Calculations on the (105) surface of Ta2Ru (space group I4/mmm) with PBEsol yield an E_vac − E_F of 4.17 eV. With r²SCAN, we obtain for LiMgPdSn-type AlCoFeTi (210) (spin-paired calculation) a surface formation energy of 3.27 J/m². With Slack's formula on r2SCAN's elastic constants, we obtain for La2B4O9 (space group P-1, triclinic) a lattice thermal conductivity at room temperature from the Slack model of 5.6 W/(m K). Calculations on GdLaO2 (space group R-3m, rhombohedral) with r²SCAN yield a κ-weighted median phonon MFP (r2SCAN, BTE, 300 K) of 87.5 nm, a Γ_4ph/Γ_total of heat-carrying phonons at room temperature (r2SCAN, BTE) of 22.7 % and a bulk-normalised phonon thermal conductivity κ_ph/κ_ph,bulk at grain size d = 50 nm and T = 300 K (r2SCAN) of 39 %. Calculations on TiCrLaCaO6 (space group Pc, monoclinic) with HSE06 yield a calculated direct gap E_g^dir of 3.76 eV and a calculated E_g^SOC of 3.56 eV. Calculations on Ba2Ge5Si3O18 (space group P-6, hexagonal) with r²SCAN yield a bulk modulus B_0 of 125 GPa. Calculations on Pb3Sr9N2 (space group P-3m1, trigonal) with Meep, on r2SCAN yield a contrast of the reticle's dense line/space pattern of 95.7 % and a mask ΔBF between two pitches of 15.0 nm. With r²SCAN, we obtain for K2Mg3SiP4 (space group C222) a mean atomic volume of 24.2 Å3/atom. With r²SCAN, we obtain for Ba8In2Ga (space group P-1) a bulk modulus B_0 of 15 GPa. With r²SCAN, we obtain for Sc5GeSe5 (space group C2/m, monoclinic) a line resistivity at 8 nm linewidth and 300 K (square cross-section, r2SCAN with any spin-orbit coupling correction) of 46.6 micro-ohm cm, a Drude relaxation time at room temperature (r2SCAN, with any spin-orbit correction) of 21.7 fs, a phonon contribution to the electrical resistivity at 77 K (Ziman formula) of 3.26 micro-ohm cm, a plasma frequency (r2SCAN, with any SOC correction) of 2.82 eV, a phonon-limited TCR at room temperature (r2SCAN, including any SOC correction) of 0.382 % per K and a r2SCAN electrical resistivity anisotropy ratio (max/min, including any SOC correction) of 1.27. Calculations on Cu4CsSe3 (space group P4/mmm, tetragonal) with PBEsol yield a calculated energy gap of 0.00 eV. With PBEsol, we obtain for SnLuSbO6 (space group P312, trigonal) a bulk modulus B_0 of 156 GPa. Calculations on SnBaSb2 (space group Pnma, orthorhombic) with r2SCAN+rVV10 yield a magnetic moment of 0.00 μB per atom. Calculations on V3Ta (110) (space group Fm-3m, cubic) with r²SCAN yield a surface formation energy of 2.46 J/m². With DD-r2SCANH with spin-orbit coupling, we obtain for rhombohedral YOF an energy by which the lowest direct gap exceeds the band gap with the DD-r2SCANH functional of 0.00 eV. With r²SCAN, we obtain for the (100) surface of VCo (space group Pm-3m) a surface formation energy of 2.87 J/m². Calculations on Ca2Na2TeO6 (space group C2/m, monoclinic) with Boltzmann equation in r2SCAN yield a relative coherence contribution to the lattice thermal conductivity at room temperature (BTE, r2SCAN) of 5.41 %, a lattice thermal conductivity anisotropy ratio κ_max/κ_min at room temperature (BTE, r2SCAN) of 2.50, a lowest directional κ_L at room temperature (r2SCAN, phonon BTE) of 2.79 W/(m K), a r2SCAN BTE mode-averaged phonon linewidth normalized by frequency at room temperature of 3.21 %, an average κ_L at room temperature (BTE, r2SCAN) of 5.20 W/(m K) and an isotropically averaged lattice contribution to the thermal conductivity for a crystallite size of 20 nm at room temperature (DFT, r2SCAN) of 2.23 W/(m K). With r2SCAN+rVV10, we obtain for Rh2KAs2 (space group I4/mmm, tetragonal) a formation energy per atom of -0.69 eV/atom. Measurements on LiBr (Fm-3m) find a formation enthalpy of -350.2 kJ/mol (298 K, thermochemical tables). With HSE06, we obtain for wurtzite LiBr (space group P63mc, hexagonal) a formation energy per atom of -1.70 eV/atom. Calculations on Cr3InMn2Se8 (space group R-3m, rhombohedral) with r²SCAN yield a κ-weighted median phonon MFP (r2SCAN, BTE, 300 K) of 117.4 nm and a r2SCAN four-phonon scattering fraction for heat-carrying modes at room temperature of 5.49 %. Experimentally, VO2 (P21/c) has a volume of 9.84 Å³/atom (diffraction). With r²SCAN, we obtain for VO2(M1) a mean atomic volume of 9.7 Å3/atom. Calculations on Zn3CdO4 (space group P-43m, cubic) with Boltzmann equation in r2SCAN+rVV10 yield a relative coherence contribution to the lattice thermal conductivity at room temperature (BTE, r2SCAN) of 1.77 %, a lattice thermal conductivity anisotropy ratio κ_max/κ_min at room temperature (BTE, r2SCAN) of 1.00, a lowest directional κ_L at room temperature (r2SCAN, phonon BTE) of 15.84 W/(m K), a r2SCAN BTE mode-averaged phonon linewidth normalized by frequency at room temperature of 0.94 % and an average κ_L at room temperature (BTE, r2SCAN) of 15.84 W/(m K). With r²SCAN, we obtain for In4PdCa (space group Cmcm, orthorhombic) a root-mean-square band velocity at E_F of 8.93 10⁵ m/s, a plasma energy along the a direction of 6.03 eV, an unscreened plasma frequency along b of 4.43 eV and a plasma frequency for light polarized along c of 5.14 eV. Calculations on RuTi5 (space group P4/mmm, tetragonal) with r²SCAN yield a modulus of rigidity of 61 GPa and an elastic modulus of 159 GPa.